Experiment gives SnS2 (P-3m1) a band gap of 2.27 eV (monolayer).
Task: estimate the HSE06 result for an isolated sheet of 2H-stannic sulfide in P$\bar{3}$m1, trigonal (3 layers).
Answer: calculated band gap 2.3 eV

Q: What does HSE06 give for orthorhombic HfSnGeSiO$_{8}$ in Pmmm, orthorhombic?
A: The calculated band gap is 3.2 eV.

When bulk SiO2 (quartz, P3121) is measured, the band gap is 9.0 eV (approximate).
Task: estimate the HSE06@PBE result for the (100) facet of tetragonal silicon(IV) oxide in I4$_{1}$/amd, tetragonal (3.5 Å film).
Answer: calculated band gap 7.0 eV

Q: What does LDA give for the (11$\bar{2}$0) facet of rhombohedral ordered AlP$_{0.8}$As$_{0.2}$ in R3m, rhombohedral (7.9 Å film)?
A: The calculated band gap is 1.3 eV.

In the lab, PtS2 (1T layered, P-3m1) shows a band gap of 1.03 eV (few layers, film, 3.8 nm, 77 K, STS).
Q: What does PBE give for an isolated sheet of trigonal platinum disulphide in P$\bar{3}$m1, trigonal (2 layers)?
A: The calculated band gap is 0.8 eV.

Task: estimate the HSE06 result for monoclinic ordered In$_{0.5}$Ga$_{0.5}$Se$_{0.5}$Te$_{0.5}$ in Pm, monoclinic.
Answer: calculated band gap 0.7 eV

Task: estimate the RPBE result for the (001) facet of simple cubic germanium (8.1 Å film).
Answer: calculated band gap 0.0 eV

As measured, C (diamond, Fd-3m) has a band gap of 5.6 eV (0 K).
Q: What does r²SCAN+D4 give for bct C in I4/mmm?
A: The calculated band gap is 2.6 eV.

Task: estimate the PBE+D3(BJ) result for a thin (100)-oriented layer of CsCNS (about 8 Å thick, with Te for the outermost S).
Answer: calculated band gap 3.6 eV

Task: estimate the HSE06@PBE result for monoclinic RbAgHfTe$_{3}$ in P2$_{1}$/m, monoclinic.
Answer: calculated band gap 0.9 eV

Task: estimate the PBEsol result for the (001) facet of monoclinic WMoC in P2$_{1}$/c, monoclinic (6.0 Å film).
Answer: calculated band gap 0.0 eV

As measured, GeSe (Pnma) has a band gap of 1.26 eV (nanostructure, 4 layers, diffuse reflectance).
Q: What does HSE06@PBE give for an isolated sheet of orthorhombic germanium(II) selenide (4 layers)?
A: The calculated band gap is 1.3 eV.

Q: What does HSE06@PBE give for the (001) facet of monoclinic HfSnO$_{4}$ in P2/c, monoclinic (10.6 Å film)?
A: The calculated band gap is 3.9 eV.

Q: What does HSE06@PBE give for the (010) facet of monoclinic ordered Ga$_{0.5}$Al$_{0.5}$As in Cm, monoclinic (10.1 Å film)?
A: The calculated band gap is 1.4 eV.

Q: What does PBEsol give for the (10$\bar{1}$1) facet of rhombohedral GeSb$_{2}$Se$_{2}$Te$_{2}$ in R$\bar{3}$m, rhombohedral (7.1 Å film)?
A: The calculated band gap is 0.0 eV.

Task: estimate the revPBE result for the Cd3SSeTe(11-20) surface in P3m1, No. 156 (4.3-Å-thick slab).
Answer: calculated band gap 2.4 eV